Computed values

Calculations on A15 Mo3Sn with DFT (LDA) yield a cell volume per atom of 16 A^3/atom.

In experiments on GeO2 (P42/mnm), the volume is 9.26 Å³/atom (diffraction). With r2SCAN+rVV10, we obtain for GeO2 (space group Pna2_1, no. 33) a cell volume per atom of 15 A^3/atom.

Experiment gives PdS (P42/m) a volume of 17.08 Å³/atom (diffraction). Calculations on PdS (space group P4_2/mmc, no. 131) with DFT (LDA) yield a cell volume per atom of 18 A^3/atom.

Calculations on Ti3Ta2NbC6 (space group P-3m1, no. 164) with DFT-r2SCAN yield a cell volume per atom of 11 A^3/atom.

Calculations on Mg5Au (space group P4/mmm, no. 123) with DFT-r2SCAN yield a cell volume per atom of 21 A^3/atom.

Calculations on ScSF (space group P4/nmm, no. 129) with DFT-r2SCAN yield a cell volume per atom of 14 A^3/atom.

With DFT (LDA), we obtain for W2N (space group R-3m) (at 8 GPa) a cell volume per atom of 12 A^3/atom.

Calculations on ScZrRuPt (space group F-43m, no. 216) ((001) in-plane biaxial strain of +1%) with DFT-r2SCAN yield a cell volume per atom of 17 A^3/atom.

Calculations on Mo2SiGe (space group Pmmm, no. 47) with DFT-PBEsol yield a cell volume per atom of 15 A^3/atom.

Calculations on PoCl (space group C2/m) (+1.5% biaxial strain in the (001) plane) with HSE06+D3(BJ) yield a cell volume per atom of 30 A^3/atom.

Calculations on Cu2ZnBr4 (space group P-42m, no. 111) (at 4.5 gigapascals) with PBEsol+D3(BJ)-ATM yield a cell volume per atom of 21 A^3/atom.

In the lab, AgNCS (C2/c) shows a volume of 17.71 Å³/atom (diffraction). Calculations on AgNCS (space group P2_1/m, no. 11) with r2SCAN+D3(BJ) yield a cell volume per atom of 18 A^3/atom.

Calculations on In3Al2PSb4 (space group R3m) (+1% biaxial strain in the (0001) plane) with r2SCAN+SOC yield a cell volume per atom of 31 A^3/atom.

Calculations on Cd3Sc3P3SeS2 (space group Cm, no. 8) with DFT-PBEsol yield a cell volume per atom of 25 A^3/atom.

With DFT-r2SCAN, we obtain for Ti2MoAl5 (space group Pmmm, no. 47) a cell volume per atom of 16 A^3/atom.

Measurements on Cu2ZnSnS4 (I-4) find a volume of 20.02 Å³/atom (293 K, diffraction). Calculations on stannite-type Cu2ZnSnS4 with r2SCAN50 yield a cell volume per atom of 20 A^3/atom.